Fe2Pt (C2/m) (pressure: 6 GPa) was studied in PBEsol+DMFT, where its largest lasting moment of a d shell in the paramagnet equals 2.395 μB and its largest instantaneous moment of a d shell equals 2.690 μB.
Cd3SSe2 (P3m1) was studied in HSE12, where its computed smallest direct gap equals 1.846 eV.
Within HSE06 hybrid DFT, Cu3As2O8 (P-1) (-2.25% uniaxial strain along [100], other dimensions held) (remark: not the ground state) is found to have a computed band gap of 3.32 eV.
Within DFT (PBEsol), Pt4Ni5 (C2/m) (alternating spin-up and spin-down (010) planes) is found to have a net moment of 0.00 μB per atom.
Y2MnPt4As3 (P-4m2) (using the Y2MnNi4As3 cell parameters) was studied in HSE06 hybrid DFT, where its computed band gap equals 0.00 eV.
Within MACE-MPA-0 (machine-learned potential), Zr3NiO (Cmcm) (biaxially strained by +0.75% in the (010) plane) is found to have a volume of 16.6 Å³ per atom.
Ba2TlNbO6 (R-3) (under uniaxial strain of +1.6% in the [0001] direction, other dimensions fixed) was studied in DFT-LDA, where its mean electron mass equals 0.34 electron masses.
Within SevenNet-0 (machine-learned potential), Co8Fe4SnSi3 (Pm-3m) is found to have an energy of formation of -0.32 eV per atom.
Within HSE06 hybrid DFT, Zr8W (I4/mmm) (biaxially strained by +1% in the (001) plane) is found to have a density of states within about 0.2 eV of the Fermi level of 1.257 states/eV per atom.
HfPd8 (I4/mmm) (+1% [001] uniaxial strain) was studied in DFT (PBEsol), where its volume equals 15.0 Å³ per atom.
HfV2In (P4/mmm) was studied in r2SCAN meta-GGA (remark: not the ground state; doubtful), where its volume equals 17.2 Å³ per atom.
Within PET-OMat-S (machine-learned potential), Nb2TaSiGe5 (C2) is found to have a volume of 16.2 Å³ per atom.
Within HSE06+D3, C4H8N2O2Se (P-1) (+3% uniaxial strain along [010]) is found to have a computed band gap of 3.46 eV.
When RbLuS2 (R-3m) is measured, the band gap is 4.0 eV (doped, band edge in photoluminescence excitation). Within r2SCANh, RbLuS2 (P63/mmc) is found to have a computed band gap of 3.27 eV.
Within HSE06 hybrid DFT, Hf3ZrO8 (Amm2) (biaxially strained by +3% in the (001) plane) is found to have a computed band gap of 5.48 eV.
Within PET-OMat-S (machine-learned potential), AgBC4PN3 (R3m) (+2.4% uniaxial strain along [11-20], other dimensions held) is found to have an energy relative to the unstrained cell of 1.334 meV/atom and a uniaxial stress, positive in tension of 0.963 GPa.
MoCo5 (Cmmm) was studied in DFT (PBEsol), where its energy of formation equals 0.03 eV per atom.
Within r2SCAN meta-GGA, RbIBr (Cm) is found to have a shear modulus (Hill average) of 2.60 GPa, a Young's modulus (Hill average) of 7.14 GPa, a Poisson's ratio (Hill average) of 0.374, a longitudinal speed of sound in a polycrystal of 1.934 km/s and a transverse speed of sound in a polycrystal of 0.868 km/s.
AgNCO (R3m) was studied in HSE06 hybrid DFT (remark: without LO-TO splitting), where its top optical phonon equals 2226 cm⁻¹.
Within r2SCAN meta-GGA, SnGe (Amm2) (under uniaxial strain of -1.5% in the [100] direction, other dimensions fixed) is found to have a density of states within about 0.2 eV of the Fermi level of 0.365 states/eV per atom and a uniaxial stress, positive in tension of -1.731 GPa.
Within M06-HF, MgLa2ZrO6 (R-3) (biaxially strained by +1.5% in the (0001) plane) is found to have a computed band gap of 13.02 eV.
SnAsO4F (C2/m) was studied in vdW-DF2, where its computed band gap equals 2.12 eV.
Rb2K2AuBr2Cl (P2/m) (biaxially strained by +2.4% in the (001) plane) was studied in HSE06 hybrid DFT, where its longest distance from K to its first shell of neighbours equals 3.479 Å and its strain normal to the (001) plane equals -2.442 %.
CaFeIrGe2 (F222) (F222 order) was studied in PBEsol+DMFT, where its computed band gap equals 0.00 eV.
Within N12-SX, Y3ZnN (P4/mmm) is found to have a computed band gap of 0.00 eV.
Fe5Ga2Sn (I4/mmm) was studied in DFT (PBEsol), where its volume equals 12.4 Å³ per atom.
Within HSE06 hybrid DFT, Rb2NiPbO4 (P2/m) (remark: doubtful) is found to have a hole mass (harmonic mean over directions) of 1.438 m_e.
Within HSE06+D3, ZrSn2S4Se2 (Cm) (+1.6% [010] uniaxial strain) is found to have a lattice constant a of 13.80 Å, a lattice constant b of 3.762 Å, a lattice constant c of 9.034 Å, a density of 4.551 g/cm³, a mean distance to the nearest neighbour of 2.567 Å and a shortest distance from Se to its first shell of neighbours of 2.653 Å.
Hf2N2Se (P63/mmc) was studied in DFT (PBEsol), where its bulk modulus equals 173 GPa.
CoNi5O8 (F-43m) (biaxially strained by -2% in the (111) plane) was studied in HSE06 hybrid DFT (remark: doubtful), where its largest spin moment on one atom equals 2.905 μB.
Within r2SCAN meta-GGA, MoNi3 (Pmmm) is found to have a density of 9.679 g/cm³, a mean distance to the nearest neighbour of 2.464 Å, a lattice constant a of 2.578 Å, a lattice constant b of 3.610 Å, a lattice constant c of 5.014 Å and a shortest distance from Mo to another atom of 2.507 Å.
Cu4BeZnGe2Se6Te2 (Pm) (biaxially strained by -0.8% in the (001) plane) was studied in BEEF-vdW, where its energy relative to the unstrained cell equals 1.082 meV/atom and its mean in-plane stress, positive in tension equals -0.872 GPa.